| compound | case | theory | E_form [eV atom⁻¹] | experimental value |
|---|---|---|---|---|
| delafossite copper indium oxide | - | optB88-vdW | -1.31 | - |
| cubic rubidium sulfide | lattice parameters and atomic positions from r2SCAN+rVV10 | RPA | -1.24 | formation enthalpy = -362 kJ/mol (298 K, thermochemical tables) |